compound & symmetry & system & functional & remark & result & expt. \\
\hline
barium lanthanum gallium oxide (Ba$_{6}$La$_{2}$Ga$_{4}$O$_{15}$) & #9 & - & DFT-r2SCAN & - & electronic permittivity by r2SCAN 3.95 & - \\
hafnium titanium nitride (HfTi$_{4}$N$_{6}$) & #63 & (130) surface plane & the study of adsorption in BEEF-vdW (on RPBE's structures) & - & spread of the adsorption energy of H over BEEF-vdW's ensemble 0.18 eV & - \\
Ga1 P1 S1 Zn1 & #160 & - & DFT-r2SCAN & - & density 4.11 g/cm³; energy above competing phases 25 meV/atom; cohesive energy 3.38 eV/atom & - \\
intermetallic PrHfPt & #129 & - & DFT-r2SCAN & - & elongation of the equilibrium shape 1; flatness of the equilibrium shape 1.38; share of the equilibrium shape on its main form of face 38.7 %; mean surface energy of the equilibrium shape 1.33 J/m²; formation energy of a 5 nm particle -0.649 eV per atom; sphericity of the equilibrium shape 0.92 & - \\
zinc-blende MgSe & #216 & - & r2SCAN+rVV10 & - & density 3.29 g/cm³; energy above competing phases 24 meV/atom; cohesive energy 3.71 eV/atom & MgSe (phase not stated): cohesive energy 662 kJ/mol, or 3.43 eV per atom (heats of formation); MgSe (rock salt, Fm-3m): density 4.2 g/cm³ \\
Cd1 S1 Se4 Zn4 & #44 & - & DFT-HSE06 & - & computed least direct gap 2.35 eV; computed band gap with spin-orbit coupling 2.23 eV & - \\
ilmenite CoTiO$_{3}$ & - & (10-17) surface plane & DFT-r2SCAN & - & surface energy 0.98 J/m² & - \\
SrNb2O6 & P21/c & interstitial Co & the study of a defect in HSE06 (with r2SCAN's lattice and size correction) & - & defect's deepest level by HSE06, from the nearer band edge 1.38 eV & - \\
Cr8Ru & I4/mmm & - & r2SCAN+rVV10 & - & density 7.45 g/cm³; energy above competing phases 50 meV/atom; cohesive energy 4.02 eV/atom; states at Fermi level 0.24 per eV per atom & - \\
rutile TiO$_{2}$ & #136 & - & DFT-r2SCAN & - & density 4.25 g/cm³; cohesive energy 6.77 eV/atom & density 4.2 g/cm³ (rutile, specific gravity), cohesive energy 6.63 eV per atom (rutile) \\
Ti5O & C2/c & (11-1) surface & DFT-r2SCAN & - & surface energy 2.29 J/m² & - \\
MgV2O6 & C2/m & - & HSE06 (on a learned potential's structures, which DFT didn't relax again where its forces were small, with any size correction from that potential's own relaxations, and in HSE06's lattice) & here with no correction for the supercell's size & migration barrier for interstitial Cu along the easiest path, by HSE06 0.54 eV & - \\
NaSmCoWO6 & P21 & - & r2SCAN+U+rVV10 & 4f levels left out & computed band gap 2.84 eV & - \\
chromium boride (CrB$_{2}$) & #166 & - & DFT-r2SCAN & - & bulk modulus 283 GPa & CrB2 (P6/mmm): bulk modulus 240.2 GPa (single crystal, 300 K, rectangular parallelepiped resonance) \\
neodymium tantalum oxide (NdTa$_{3}$O$_{9}$) & #11 & - & DFT-HSE06 & - & density 8.24 g/cm³; energy above competing phases -6 meV/atom & - \\
scandium thallium phosphide (Sc$_{2}$TlP) & #194 & - & r2SCAN+rVV10 & - & computed band gap 0.00 eV & - \\